Computed values

| Crystal | Symmetry | Case | Method | Calculated smallest direct gap [eV] | observed |
|---|---|---|---|---|---|
| rhombohedral barium titanium oxide | - | (0001) in-plane biaxial strain of +2%, no out-of-plane cell relaxation | hybrid DFT (HSE06) | 4.471 | unstrained BaTiO3 (tetragonal, P4mm): smallest direct gap 3.13 eV (single crystal, 298 K, from k^2 extrapolation, optical absorption edge) |
| SnZrO3 | Pm-3m | - | HSE06@PBE | 2.715 | - |
| tetragonal ordered Mg0.5Zn0.5O | P4/mmm, #123 | under uniaxial strain of +3% in the [110] direction | HSE06@PBE | 4.364 | Mg0.5Zn0.5O (alloy, P63mc): band gap 4.5 eV (film) |
| HfGeO4 | P-4m2 | on the lattice of HfZrO4 | DFT-PBE | 0.202 | - |
| monoclinic potassium hexabromostannate | - | (001)-plane biaxial strain: -0.5% | HSE06@PBE | 2.860 | - |
| PbZrO2Se | P4/mmm | at 12 GPa | DFT-PBE | 0.967 | - |
| half-Heusler BiCoZr | - | under uniaxial strain of +1.5% in the [110] direction | GW (G₀W₀@PBE) | 1.782 | - |
| rhombohedral ordered In0.5GaAl0.5O3 | R3, #146 | under uniaxial strain of -0.5% in the [1-100] direction | DFT (LDA) | 2.861 | - |
| tetragonal strontium titanium oxide | P4mm, #99 | - | GW (G₀W₀@PBE) | 3.780 | SrTiO3 (perovskite, Pm-3m): smallest direct gap 3.75 eV (ellipsometry) |
| tetragonal tantalum dioxyfluoride | P4/mmm, #123 | under uniaxial strain of -0.75% in the [110] direction | DFT-PBEsol | 2.383 | unstrained TaO2F (Pm-3m): optical gap 4.1 eV (powder, diffuse reflectance) |
| anti-K2NiF4-type Ca4Sb2O | - | - | HSE06@PBE | 2.069 | - |
| rhombohedral ordered Mg0.5Cd0.5Ge0.5Si0.5O3 | R3, #146 | (0001)-plane biaxial strain: -3% | PBE0@PBE | 6.168 | - |